DFT results

PBE gives NaLiMn₂S₄ (space group Pm) ((001) biaxial strain, ε = -4.5%) a calculated band gap of 0.0 eV.
PBEsol+U predicts that nickelous oxide (space group R3̄m) has a calculated band gap of 3.1 eV. In experiments on it, the band gap is 3.5 eV (4 K, optical reflectivity).
PBEsol gives GaAl₂As₃ (space group P3m1) ((112̄0) biaxial strain, ε = +2%) a calculated band gap of 0.7 eV.
PBEsol predicts that LaAlSi₂O₇ (space group C2) has a calculated band gap of 4.6 eV.